Calculated properties

cubic VAlSr2O6 (Fm-3m) was studied in DD-r2SCANH with spin-orbit coupling, where its calculated E_g equals 2.95 eV.
monoclinic Rb3VO8C (Cm) was studied in hybrid DFT (HSE06), where its calculated E_g equals 4.13 eV.
Within hybrid DFT (HSE06), monoclinic NbOIBr (C2) is found to have a calculated E_g of 1.63 eV.
RhTeCl (C2/m) was studied in hybrid DFT (HSE06), where its calculated E_g equals 1.79 eV. Experiment gives it a band gap of 0.7 eV (295 K, transmission EELS excitation onset).
defect chalcopyrite cadmium indium telluride (I-4) was studied in GW (G0W0@r2SCAN), where its calculated E_g equals 1.87 eV. In the lab, CdIn2Te4 (I-4) shows a band gap of 1.27 eV (optical absorption).
Within evGW0, OsPTe (P21/c) is found to have a calculated E_g of 1.77 eV.
LiHF2 (Pmn21) was studied in hybrid DFT (HSE06), where its calculated E_g equals 10.10 eV.
Within hybrid DFT (HSE06), Na4CO4 (I-42m) is found to have a calculated E_g of 4.53 eV.
Within DFT (PBEsol), hexagonal GaBa2Si3 (P-6m2) is found to have a calculated E_g of 0.00 eV.
trigonal TiSb2O6 (P3) was studied in hybrid DFT (HSE06), where its calculated E_g equals 2.78 eV.
orthorhombic RbCN (Pmmn) was studied in r2SCAN+rVV10, where its calculated E_g equals 5.56 eV.
orthorhombic strontium hafnium sulfide (Pnma) was studied in an optimally tuned hybrid with spin-orbit coupling, where its calculated E_g equals 1.90 eV.
M'-type erbium orthotantalate was studied in hybrid DFT (HSE06) (remark: 4f levels left out), where its calculated E_g equals 5.72 eV.
BaPbSn2O6 (R3) was studied in hybrid DFT (HSE06), where its calculated E_g equals 3.83 eV.
Within hybrid DFT (HSE06), monoclinic rhodium triiodide (C2/m) is found to have a calculated E_g of 1.90 eV. In the lab, it shows an optical gap of 1.2 eV (powder).
monoclinic WOSeCl6 (C2) was studied in hybrid DFT (HSE06), where its calculated E_g equals 1.20 eV.
Within hybrid DFT (HSE06), K4PdH4Te (P4/mmm) is found to have a calculated E_g of 2.42 eV.
K3ReNCl5 (P1) was studied in hybrid DFT (HSE06), where its calculated E_g equals 2.14 eV.
Within r2SCAN+rVV10, orthorhombic Bi2PdBa (Cmcm) is found to have a calculated E_g of 0.00 eV.
Within GW (G0W0@r2SCAN), monoclinic Sn2AlLiAs4 (Pc) (start: r²SCAN) is found to have a calculated E_g of 1.47 eV.
Within hybrid DFT (HSE06), tetragonal SnTlF3 (P4/nmm) is found to have a calculated E_g of 4.05 eV.
Within DFT (r2SCAN), MgMoZn8 (P-3m1) is found to have a calculated E_g of 0.00 eV.
Within DFT (r2SCAN), cubic Nb6GeSb (Pm-3) is found to have a calculated E_g of 0.00 eV.
trigonal InSiTe3 (P-31m) was studied in G0W0 with spin-orbit coupling, where its calculated E_g equals 0.94 eV.
Within hybrid DFT (HSE06), orthorhombic PbSn4SiO12P2 (Iba2) is found to have a calculated E_g of 4.36 eV.
Within GW (G0W0@r2SCAN), tetragonal InPS4 (I-4) (start: r²SCAN) is found to have a calculated E_g of 3.91 eV. As measured, it has a band gap of 3.44 eV.
rhombohedral SrZr4As6O24 (R-3) was studied in DFT (r2SCAN), where its calculated E_g equals 5.16 eV.
tetragonal sodium tetrahydridogallate (I4_1/a) was studied in hybrid DFT (HSE06), where its calculated E_g equals 4.90 eV.
cubic ScAgRb2F6 (Fm-3m) was studied in r2SCAN+rVV10, where its calculated E_g equals 3.69 eV.
Na2MoO3S (P21/m) was studied in r2SCAN+rVV10, where its calculated E_g equals 3.15 eV.
Within hybrid DFT (HSE06), tetragonal Zr2ThGeO8 (I-42m) is found to have a calculated E_g of 5.63 eV.
Within hybrid DFT (HSE06), Cs2Sn2S5 (C2/c) is found to have a calculated E_g of 2.98 eV.